Computed values

As measured, Ba4Au3Ge20 (Pm-3n) has a Debye temperature of 251 K (type-I clathrate, diffraction, powder XRD ADPs). At the HSEsol level, cubic barium gold germanide Ba₄Au₃Ge₂₀ [Pm3̄n] (remark: perhaps far from converged in the k-mesh) shows a Debye temperature of 247 K.

At the DFT (r2SCAN) level, SrGeO3 [Pm-3m] (on the r2SCAN+rVV10 structure) (remark: of the electrons alone, at long wavelengths) shows a refractive index of 2.06 and a birefringence of 0.000.

According to revPBE, orthorhombic barium samarium zinc oxide BaSm₂ZnO₅ [Pnma] has an electronic permittivity of 4.62.

According to RPBE, RbSc(SeO3)2 [P63mc] has a formation energy of -1.61 eV/atom.

When BaSi2O5 (Pnma) is measured, the formation enthalpy is -585.5 kcal/mol (298 K). According to PBE+D3, BaSi2O5 [Pnma] has a formation energy of -2.98 eV/atom.

In experiments on ZnSb (Pbca), the longitudinal speed of sound is 4.088 km/s (polycrystal, 295 K, ultrasonic pulse-echo), the transverse speed of sound is 2.206 km/s (polycrystal, 295 K, ultrasonic pulse-echo) and the Debye temperature is 225 K (orthorhombic, 80 K). According to DFT (PBEsol), orthorhombic zinc monoantimonide has a longitudinal speed of sound of 3.89 km/s, a transverse speed of sound of 2.20 km/s and a Debye temperature of 253 K.

According to r2SCAN+U, alpha′-NaV₂O₅ has a formation energy of -2.42 eV/atom.

Experiment gives WOCl4 (I4) a volume of 23.94 Å³/atom (diffraction). At the hybrid DFT (HSE06) level, WOCl4 [I4] shows a volume of 30.5 Å³/atom.

Measurements on Ga2S3 (Cc) find a formation enthalpy of -516.3 kJ/mol, or -1.07 eV/atom (298 K). According to hybrid DFT (HSE06), alpha′-digallium trisulfide [Cc] has a formation energy of -0.79 eV/atom.

At the OFR2 level, cubic Ni-Nb-Al compound Ni₂NbAl [Fm3̄m] shows a volume of 13.1 Å³/atom.

At the DFT (LDA) level, tetragonal strontium iron arsenide [I4/mmm] shows a formation energy of -0.62 eV/atom.

As measured, BaGd2ZnO5 (Pnma) has a volume of 14.34 Å³/atom (diffraction). According to r2SCANh, orthorhombic barium gadolinium zinc oxide BaGd₂ZnO₅ [Pnma] has a volume of 14.2 Å³/atom.

Experimentally, ScAu2 (I4/mmm) has a = 3.508, c = 8.725 Å (MoSi2 type). According to revPBE, tetragonal Sc-Au compound ScAu₂ [I4/mmm] has a lattice constant a of 3.594 Å and a lattice constant c of 8.876 Å.

At the PBE+D3 level, perovskite erbium ferrite shows a static dielectric constant of 50.2.

Measurements on NaIO4 (I41/a) find a volume of 14.18 Å³/atom (diffraction). According to DFT (PBE), scheelite-type sodium metaperiodate has a volume of 15.1 Å³/atom.

At the DFT (r2SCAN) level, olivine-type Mg₂GeSe₄ shows a volume of 24.0 Å³/atom.

At the rVV10 level, chalcopyrite cadmium tin diarsenide shows an elastic constant C33 of 63.4 GPa, an elastic constant C44 of 28.8 GPa and an elastic constant C66 of 28.2 GPa.

Measurements on ZrCo2 (Fd-3m) find a volume of 13.89 Å³/atom (diffraction). At the vdW-DF2 level, C15 ZrCo2 [Fd-3m] shows a volume of 14.6 Å³/atom.

At the BEEF-vdW level, monoclinic potassium tin sulfide K₂Sn₂S₅ [C2/c] shows a formation energy of -0.80 eV/atom.

Experimentally, Cd12Ge17B8O58 (P-4) has a volume of 11.02 Å³/atom (293 K, diffraction). At the vdW-DF2 level, tetragonal Cd₁₂Ge₁₇B₈O₅₈ [P4̄] shows a volume of 12.1 Å³/atom.

In the lab, V2AlC (P63/mmc) shows a = 2.911, c = 13.101 Å (single crystal, single-crystal X-ray diffraction). At the DFT (r2SCAN) level, V2AlC MAX phase [P63/mmc] shows a lattice constant a of 2.885 Å and a lattice constant c of 13.116 Å.

In the lab, Tb3Fe5O12 (Ia-3d) shows a = 12.434 Å (garnet, 290 K, neutron powder diffraction). According to DFT (LDA), Tb3Fe5O12 [Ia-3d] has a lattice constant a of 12.111 Å.

Experiment gives K2CuGa3Se6 (C2/c) a volume of 26.18 Å³/atom (293 K, diffraction). According to r2SCAN0, K2CuGa3Se6 [C2/c] has a volume of 26.1 Å³/atom.

In experiments on NaNO2 (Imm2), the formation enthalpy is -359 kJ/mol (rhombic, 298 K). According to PBE+D3, NaNO2 [Imm2] has a formation energy of -0.94 eV/atom.

In the lab, GaN (F-43m) shows a = 4.5 Å (zincblende, 298 K). At the revPBE level, zincblende gallium mononitride [F4̄3m] shows a lattice constant a of 4.574 Å.

As measured, RbCu2VS4 (Ama2) has a band gap of 1.45 eV (optical measurement). According to DD-r2SCANH with spin-orbit coupling, orthorhombic rubidium copper vanadium sulfide RbCu₂VS₄ [Ama2] (r2SCAN-optimized structure) has a calculated band gap of 2.55 eV.

Experimentally, Ru3Sn7 (Im-3m) has a = 9.353 Å (293 K, diffraction). At the r2SCAN+rVV10 level, cubic Ru-Sn compound Ru₃Sn₇ [Im3̄m] shows a lattice constant a of 9.361 Å.

At the HSEsol level, layered perovskite Sr2RuO4 [I4/mmm] shows a spin moment of Ru of 0.98 μB.

Measurements on ZrAl3 (I4/mmm) find a formation enthalpy of -196 kJ/mol (Knudsen effusion). According to PET-OMat (a learned potential that was trained on PBE), at its own relaxed structure and not DFT's, D023 zirconium trialuminide has a formation energy of -0.47 eV/atom.

In the lab, Sb2Te3 (R-3m) shows a refractive index of 9 (trigonal). According to r2SCAN+rVV10 with independent particles and HSE06's gap, α-diantimony tritelluride (geometry optimized at the r²SCAN+rVV10 level) (remark: at long wavelengths) has a refractive index of 6.20 and a birefringence of 0.581.

Measurements on FeBr2 (P-3m1) find a formation enthalpy of -249.8 kJ/mol (298 K). According to vdW-DF3-opt2, trigonal iron dibromide [P3̄m1] has a formation energy of -0.42 eV/atom.

At the DFT (PBEsol) level, rhombohedral strontium chromium oxide Sr₃Cr₂O₈ [R3̄m] shows a formation energy of -2.56 eV/atom.